First-principles data

tetragonal AgGaS2, under uniaxial strain of +1.2% in the [110] direction by r2SCAN meta-GGA -> energy relative to the unstrained cell 0.605 meV/atom, uniaxial stress, positive in tension 0.749 GPa
AuCl2Cs4H in P2/m by r2SCAN meta-GGA -> formation energy -1.25 eV per atom
AlMnMoW in F-43m by r2SCAN meta-GGA -> magnetic moment 0.80 μB per atom
CsS2Sc in P6_3/mmc, under uniaxial strain of -1.5% in the [1-100] direction by rVV10 -> volume 25.8 Å³ per atom
2H-Si, biaxially strained by +1.5% in the (0001) plane, cell otherwise fixed by HSE06 hybrid DFT -> calculated band gap 1.00 eV; vs measured: unstrained Si (4-layer polytype, P63/mmc): band gap 1.2 eV (optical transmission)
LiNaS4Ta2 in P-3m1 by HSE06 hybrid DFT (remark: without LO-TO splitting) -> highest zone-center phonon 435 cm⁻¹
infinite-layer CaCuO2, biaxially strained by -1.6% in the (110) plane by DFT (PBEsol) -> electron-phonon coupling constant λ 0.110, electrons' mean free path at 300 K 33.34 nm
Al4RhTi in Cmmm by HSE06 hybrid DFT -> formation energy -0.39 eV per atom
AsS2Sc3Se4 in Cm by DFT-LDA (remark: doubtful) -> hole mass (harmonic mean over directions) 0.694 m_e
Hf3O8Sr2 in C2/m, at 3 GPa by evGW@r²SCAN -> calculated smallest direct gap 7.336 eV
Ga3Ge2Ti3Zn in P-62m by DFT (PBEsol) -> density of states within about 0.2 eV of the Fermi level 0.585 states/eV per atom, shear modulus (Hill average) 38.12 GPa, Young's modulus (Hill average) 103.3 GPa, elastic constant C11 170.7 GPa, elastic constant C12 115.1 GPa, elastic constant C13 80.85 GPa
Fe5In in P-3m1 by r2SCAN meta-GGA -> formation energy 0.08 eV per atom
Ag2AlGaS4 in I-4 by DFT (PBEsol) -> formation energy -0.65 eV per atom
AlCuHfZn in F-43m by DFT-LDA -> formation energy -0.24 eV per atom
FeTa2 in P-3m1, at 2.5 GPa by HSEsol -> volume 14.8 Å³ per atom
BSi2As in I-42d, -0.5% biaxial strain in the (100) plane by r2SCAN meta-GGA (remark: without LO-TO splitting) -> highest zone-center phonon 761 cm⁻¹
IrNi2RuSi2 in P4mm by PET-OMat-S (machine-learned potential) -> highest zone-centre vibration of the computed cell 445.2 cm⁻¹
BeCdO2 in I-42d, at 3 GPa by DFT (PBEsol) -> lowest optical phonon at the zone centre (negative if imaginary) 119.5 cm⁻¹, mean lattice thermal conductivity at 300 K 9.091 W/(m K), lattice thermal conductivity across the c axis at 300 K 9.398 W/(m K), lattice thermal conductivity along the c axis at 300 K 8.477 W/(m K), mean lattice thermal conductivity at 300 K with a single isotope of each element 9.333 W/(m K)
BaCaO8W2 in I-4 by DFT (PBEsol) (remark: doubtful) -> hole mass (harmonic mean over directions) 2.373 m_e
Cl4CsInRb2 in P2/m by HSE06 hybrid DFT -> electron effective mass 0.69 electron masses
BaAsF in Cmcm, +2% biaxial strain in the (001) plane by PET-MAD-S 1.6 (machine-learned potential) (remark: without LO-TO splitting) -> highest zone-center phonon 235 cm⁻¹
V2Pt in Fmmm by HSE06 hybrid DFT -> density of states within about 0.2 eV of the Fermi level 0.796 states/eV per atom, mean Fermi velocity 4.331 10⁵ m/s
O2Si in C2, biaxially strained by -1.6% in the (010) plane by r2SCAN meta-GGA (remark: without LO-TO splitting) -> highest zone-center phonon 1224 cm⁻¹; vs measured: unstrained O2Si (P42/mnm): highest zone-centre phonon 966.2 cm⁻¹ (Raman)
Co2Mo in Cmcm, at 5 GPa by PBEsol+DMFT -> calculated band gap 0.00 eV
Rb2YScSe4 in P2/m, +1.2% uniaxial strain along [001] by DD-r²SCANH -> calculated smallest direct gap 3.101 eV
PdTiZr in P4/nmm, biaxially strained by -0.8% in the (001) plane by rev-vdW-DF2 -> volume 17.8 Å³ per atom
MoS3TaTe in P3m1, biaxially strained by +2% in the (0001) plane, cell otherwise fixed by HSE06+D3(BJ) -> density of states within about 0.2 eV of the Fermi level 0.163 states/eV per atom, spin polarisation near the Fermi level -55.64 %, largest spin moment on one atom 0.376 μB, energy relative to the unstrained cell 11.35 meV/atom, mean in-plane stress, positive in tension 4.527 GPa
IBr in P21/c, at 2 GPa by rVV10 -> longest distance from I to its first shell of neighbours 2.982 Å, change in volume -9.658 %
Mg4CuGa in I422, +3% biaxial strain in the (100) plane by DFT-LDA -> calculated band gap 0.00 eV
purple gold (Al2Au), biaxially strained by -1% in the (111) plane by r2SCAN meta-GGA -> lowest optical phonon at the zone centre (negative if imaginary) 232.5 cm⁻¹
CdMnSn in P4/nmm by TASK (remark: not the ground state) -> density of states within about 0.4 eV of the Fermi level 0.434 states/eV per atom, largest spin moment on one atom 4.179 μB
Cu3Ru in Pm-3m by SevenNet-0 (machine-learned potential) -> bulk modulus 177 GPa